Formula	Symmetry	System	Method	Atomic volume [Å^3/atom]	experiment
CuIrTa2	#139	-	DFT (PBEsol)	15	-
B1 NbC	-	(001) biaxial strain, ε = +1.6%	MEAM (force field)	12	unstrained NbC (Fm-3m): volume 11.16 Å³/atom (diffraction)
YInScN3	#156	-	PET-OMAD-S (machine-learned potential)	13	-
AlB2-type ScB2	-	at 1.5 GPa	PET-MAD-S 1.6 (machine-learned potential)	10	ScB2 (P6/mmm) at ambient pressure: volume 10.08 Å³/atom (diffraction)
fluorite-type SrCl2	Fm-3m	-	DFT (PBEsol)	27	volume 28.30 Å³/atom (diffraction)
MgZnTe2	R3m	-	PET-OMAD-S (machine-learned potential)	31	-
AlSb	F-43m	-	DFT (PBE)	31	volume 28.86 Å³/atom (diffraction)
Ru2RhAg	P3m1	-	DFT (r2SCAN)	14	-
AuNa2	#140	-	optB88-vdW	25	volume 25.31 Å³/atom (diffraction)
MoAlB MAB phase	Cmcm	-	rev-vdW-DF2	12	volume 11.61 Å³/atom (diffraction)
Li3As	Fm-3m	-	rSCAN	14	Li3As (P63/mmc): volume 16.27 Å³/atom (diffraction)
cubic NbN	-	-	DFT (r2SCAN)	11	volume 10.52 Å³/atom (diffraction)